| formula | space group | case | expt. | theory | remark | result |
|---|---|---|---|---|---|---|
| HfRuGe | Pnma | - | - | r²SCAN | - | V/N 16.4 Å^3/atom |
| FeCoPt₆ | R-3m, #166 | periodic 2/2 multilayer | - | rVV10 | - | heat of formation -0.10 eV/atom |
| CaLaTeSe | P4mm, #99 | periodic 4/4 multilayer | - | PET-OMAD-S (machine-learned potential) | - | V/N 29.2 Å^3/atom |
| HfZrCu2Sn4 | P4mm | - | - | MVS | - | density of states within about 0.4 eV of the Fermi energy 0.401 states/eV per atom |
| GeAsSe | C2/m | - | - | r²SCAN | doubtful | conduction-band effective mass 0.15 mₑ |
| YZrCoNiAl | Pmm2 | 1 + 1 superlattice | - | PET-OMat-S (machine-learned potential) | - | B0 110 GPa |
| bct Sn | I4/mmm, #139 | - | bulk modulus 56.65 GPa (body-centered tetragonal, high-pressure phase, extrapolated to zero pressure, diamond anvil XRD) | r²SCAN | - | B0 51 GPa |
| Sc₃SiS₂ | Immm, #71 | - | - | HSE12+SOC | - | theoretical energy gap 0.00 eV |
| NaCaSb | F-43m | - | - | GW (G₀W₀@r2SCAN) | - | theoretical energy gap 2.62 eV |
| ZrPdGa | P6₃/mmc, #194 | - | - | DFT-LDA | - | V/N 16.2 Å^3/atom |
| 1T-TaS₂ | - | - | - | r²SCAN | - | density of states within about 0.4 eV of the Fermi energy 0.459 states/eV per atom |
| In2NbVO8 | C2/m | 2 + 2 superlattice | - | PBEsol+U | - | conduction-band effective mass 2.29 mₑ |
| HfCo4Zn | F-43m | - | - | PBEsol+DMFT | - | largest lasting magnetic moment of any d shell in the paramagnetic regime 0.392 μB; largest instantaneous d-shell magnetic moment 1.462 μB; quasiparticle mass enhancement factor m*/mb 1.671 |
| B19 TiAu martensite | - | - | ordered moment 0.15 μB (for Ti, at 2 K, by neutron diffraction, on a polycrystal) | WC | - | density of states within about 0.4 eV of the Fermi energy 1.060 states/eV per atom; spin polarization P close to the Fermi level 7.95 %; max. atomic spin moment ms 0.432 μB |
| Ta2Nb2C3 | R3m | 4 + 4 superlattice | - | GGA-PBEsol | - | heat of formation -0.67 eV/atom |
| FrZnAs | P-6m2, #187 | - | - | GGA-PBEsol | - | B0 33 GPa |